CsDyCdSe3 [Cmcm, #63], structure from r2SCAN with the rVV10 vdW correction by DD-r2SCANH (remark: 4f levels left out) => theoretical minimum direct band gap 3.79 eV [measured: band gap 2.51 eV (single crystal, (001) face)]
tetragonal CsAuI3 perovskite, structure from r2SCAN with the rVV10 vdW correction by evGW0 => theoretical minimum direct band gap 1.16 eV [measured: band gap 1.31 eV (mixed-valence double perovskite, direct)]
trimanganese tetraoxide (Mn3O4) [I41/amd, #141] by BLYP (remark: in its own antiferromagnetic order) => magnetization M 0.00 μB/atom [measured: saturation moment per atom 0.264 μB (body-centred tetragonal, 0 K)]
cotunnite (PbCl2) [Pnma] by r2SCAN+D3 => average volume per atom 26.0 Å^3/atom [measured: volume 25.91 Å³/atom (diffraction)]
NaYbS2 [R-3m, #166] by BLYP => average volume per atom 23.7 Å^3/atom [measured: volume 21.68 Å³/atom (293 K, diffraction)]
GdRh2Si2 [I4/mmm, #139] by r2SCANh => Debye temperature 464 K
europium(II) tungstate (EuWO4) [I41/a, #88] by PBE+U => magnetization M 1.17 μB/atom
calcium ferrite-type strontium indate, using the r²SCAN-relaxed structure by evGW0 => theoretical E_gap 4.04 eV [measured: band gap 3.6 eV (tunnel structure)]
AlTi4N3 MAX phase by vdW-DF3-opt2 => formation energy per atom -1.65 eV per atom
Ca10Ge16B6O51 [Pba2, #32], using the r²SCAN-relaxed structure by TASK => theoretical minimum direct band gap 4.86 eV
iron(II) chromite (FeCr2O4) [Fd-3m, #227] by r2SCAN+D3 (remark: D3 may have made this false) => formation energy per atom -2.17 eV per atom [measured: formation enthalpy -2.139 eV/atom (chromite, 298 K)]
CaI2 [P-3m1] by revPBE (remark: it relaxed far from the starting structure) => formation energy per atom -1.65 eV per atom [measured: formation enthalpy -127.8 kcal/mol (CdI2 type, 298 K)]
monoclinic Fe4Al13 by optB88-vdW => Fe spin magnetic moment ms 0.00 μ_B
orthorhombic tantalum(V) nitride by revPBE (remark: the highest polar mode's) => zone-centre transverse optical phonon frequency 811 cm-1
K3CdB5O10 [P21/c, #14] by BEEF-vdW => a 7.753 Å, unit cell dimension b 19.713 Å, cell length c 8.498 Å, ∠(a, c) 119.70 deg
zincblende cadmium sulphide by SCAN => orientation-averaged shear modulus G 17.7 GPa, isotropic modulus of elasticity E 48.4 GPa, aggregate Poisson's ratio 0.369, C11 74.2 GPa, C12 55.2 GPa, C13 55.2 GPa [measured: CdS (hexagonal, P63mc): shear modulus 15 GPa (293 K, polycrystal average from single-crystal data), Young's modulus 42 GPa (polycrystal, 293 K), Poisson's ratio 0.38 (293 K, polycrystal average from single-crystal data)]
MoOCl2 [C2/m] by revPBE+D3 => a 12.643 Å, unit cell dimension b 3.768 Å, cell length c 6.508 Å, ∠(a, c) 105.63 deg [measured: a = 12.721, b = 3.755, c = 6.524 Å (monoclinic NbOCl2-type layered, on the paper's own axes)]
iseite (Mn2Mo3O8) by PBE0 => formation energy per atom -2.00 eV per atom
rhombohedral BiFeO3 [R3c] by DFT-PBEsol => formation energy per atom -1.27 eV per atom
K2O2 [Cmce] by revPBE+D3 => average volume per atom 19.3 Å^3/atom [measured: volume 19.10 Å³/atom (diffraction)]
indium(I) bromide (InBr) [Cmcm, #63] by r2SCAN+rVV10 => high-frequency dielectric constant ε∞ 7.53 [measured: electronic permittivity 6.5]
kyawthuite (BiSbO4) [C2/c] by DFT-r2SCAN => high-frequency dielectric constant ε∞ 4.95
A-type praseodymium sesquioxide [P-3m1, #164] by RPBE (remark: 4f levels left out) => theoretical minimum direct band gap 4.20 eV
η-TiNi3 by BEEF-vdW, with its ensemble's spread => formation energy per atom -0.47 eV per atom [measured: formation enthalpy -175 kJ/mol, or -0.454 eV/atom (solution calorimetry in liquid Al)]
1T-PtS2 [P-3m1] by PBE+D3 (remark: without LO-TO splitting) => highest Γ-point phonon frequency 331 cm-1 [measured: PtS2 (P-3m1): highest zone-centre phonon 343 cm⁻¹ (film, Raman)]
monoclinic tungsten dioxide by revPBE => theoretical E_gap 0.00 eV
Cs2HgSn3S8 [P212121] by DFT-PBE => formation energy per atom -0.62 eV per atom
andradite garnet Ca3Fe2Si3O12 by DFT-PBEsol => bulk modulus K 147 GPa [measured: bulk modulus 159 GPa (andradite (garnet), single crystal, single-crystal X-ray diffraction)]
ZrMo2 Laves phase by r2SCAN0 => bulk modulus K 212 GPa [measured: bulk modulus 200.4 GPa (C15 Laves, polycrystal, sample with 5% Mo, corrected for porosity, ultrasonic pulse-echo)]
titanium oxybromide (TiOBr) [Pmmn, #59] by RPBE (remark: it relaxed far from the starting structure) => formation energy per atom -2.02 eV per atom
ReB4 [P63/mmc] by rVV10 => average volume per atom 8.2 Å^3/atom
orthorhombic ZnSb [Pbca] by r2SCAN0 => theoretical minimum direct band gap 1.73 eV